CuCoO2 delafossite, (01-12) face, spin-paired calculation by r²SCAN+U → VBM depth below vacuum 5.33 eV
Fe7Ga [I4/mmm] by r2SCAN → net magnetization 2.22 μB/atom
Ba3SrAl8 [Pmm2], nitrogen interstitial (N_i) by r2SCAN → interstitial nitrogen binding energy 1.76 eV, partial atomic volume of a single added N atom 11.8 Å^3, change in total magnetization of the cell upon insertion of one N atom 0.00 μ_B
Ca3LaSb3 [R-3] by HSE06 → computed minimum direct band gap 1.01 eV, computed energy gap including spin-orbit interaction 0.68 eV
LiNO3 [R-3c] by r2SCAN → ΔEf -1.03 eV per atom; vs expt.: formation enthalpy = -482.9 kJ/mol (298.15 K, National Bureau of Standards evaluation of thermochemical measurements)
Na2MgI2Br2 [Cmmm] by r²SCAN+rVV10 → computed energy gap 4.32 eV
CsNa2SrPd6B2 [P6/mmm], face: (0 0 1) by a learned potential, on slabs that it relaxed and DFT didn't → Wulff-averaged surface energy from slabs optimized by a machine learning interatomic potential without DFT relaxation 0.67 J m-2, fractional contribution of the dominant facet family to the Wulff surface area, using MLFF-relaxed rather than DFT-relaxed slabs 49 %, equilibrium morphology flatness from MLFF-optimised slabs without DFT re-optimisation 2.11, equilibrium morphology elongation (slabs optimised with an ML potential, not with DFT) 1, sphericity of the equilibrium crystal shape from slabs relaxed with a machine-learning potential rather than DFT 0.81, Wulff area fraction of {001} from slabs relaxed with a machine-learned potential and not with DFT 49 %
NiAu31Tl15GeAs4P28 [Pm] by r2SCAN → modulus of rigidity (G) 25 GPa, Young modulus 67 GPa